[PBEsol] ordered Mg0.5Zn0.5Sc2O4 [F-43m]: computed smallest direct gap = 3.537 eV
[PBEsol] cobalt monoboride [Pnma], +2% uniaxial deformation along [100]: lattice constant a = 5.179 Å, lattice constant b = 3.028 Å, lattice constant c = 3.863 Å, density = 7.647 g/cm³, mean distance to the nearest neighbour = 1.951 Å, shortest distance from Co to its first shell of neighbours = 2.071 Å; vs experimental value: CoB (Pnma): a = 5.243, b = 3.037, c = 3.948 Å (diffraction, on the paper's own axes); unstrained CoB (Pnma): density 7.25 g/cm³ (291 K)
[PBEsol] TiVO4 [P-421m]: volume = 10.0 Å³/atom
[WC] ordered Mg2Ge0.5Si0.5O4 [P3m1], -0.8% uniaxial deformation along [0001]: mean electron mass = 0.41 m_e
[PET-MAD-S 1.6 (machine-learned potential)] In5AlP2As4 [Pm]: volume = 26.5 Å³/atom
[PW91] ordered Zr0.25Ti0.75O2 [Cm], +2% uniaxial deformation along [100]: volume = 12.5 Å³/atom
[r2SCAN] SrPbCl4 [R-3m] (remark: doubtful: it includes the strain energy of another functional's geometry): energy of formation = -2.11 eV/atom
[MACE-MPA-0 (machine-learned potential)] NbW2Mo2 [Fmm2], +0.75% biaxial strain in the (001) plane: energy relative to the unstrained cell = 2.591 meV/atom, mean in-plane stress, positive in tension = 3.339 GPa
[PET-OMAD-S (machine-learned potential)] HfSi6C7 [R3m]: energy of formation = -0.16 eV/atom
[PBEsol] ordered Ga0.5Al0.5N [P3m1], +3% uniaxial deformation along [0001] (remark: without LO-TO splitting): top optical phonon = 669 cm-1
[PET-OMAD-S+D3(BJ) (machine-learned potential)] GaB5N3Sb3 [C2]: volume = 17.2 Å³/atom
[PW91] L12 AuCu3: Poisson's ratio (Hill average) = 0.366, longitudinal speed of sound in a polycrystal = 4.263 km/s, transverse speed of sound in a polycrystal = 1.962 km/s, elastic Debye temperature = 276.3 K; vs experimental value: Debye temperature 285 K (ordered L1_2, calorimetric)
[PET-OMat-S (machine-learned potential)] MnCoPtNi [Pmmm]: bulk modulus = 119 GPa
[PBE] SrGaSiH [P3m1]: volume = 19.0 Å³/atom; vs experimental value: volume 19.00 Å³/atom (diffraction)
[rev-vdW-DF2] GeBi3SbTe7 [P3m1]: computed smallest direct gap = 0.320 eV
[EAM (force field)] CoCu [Cmmm]: bulk modulus = 140 GPa
[PBEsol] CdMnTe2 [Pmmm], +1.2% shear strain between [010] and [100] (remark: doubtful): density of states within about 0.4 eV of the Fermi level = 0.235 states/eV per atom
[AM05] PtNi3Si4 [Pm]: density of states within about 0.2 eV of the Fermi level = 0.263 states/eV per atom
[MACE-MPA-0 (machine-learned potential)] Ba2SrTi3O9 [Cmmm], at 5 GPa: volume = 12.5 Å³/atom
[PBEsol] InGa3P2As2 [Pmm2], +1% biaxial strain in the (001) plane, other dimensions held: mean distance to the nearest neighbour = 2.440 Å, shortest distance from As to its first shell of neighbours = 2.458 Å, longest distance from As to its first shell of neighbours = 2.603 Å
[HSE06@PBE] RbO [P-62m]: computed band gap = 3.92 eV
[PBE] TiNiGe2Si2 [C2]: density of states within about 0.2 eV of the Fermi level = 0.569 states/eV per atom
[LDA] wurtzite zinc selenide [P63mc]: volume = 21.7 Å³/atom; vs experimental value: volume 22.39 Å³/atom (diffraction)
[revTPSS] wurtzite indium antimonide: energy of formation = -0.03 eV/atom; vs experimental value: InSb (F-43m): formation enthalpy -30.5 kJ/mol (298.15 K)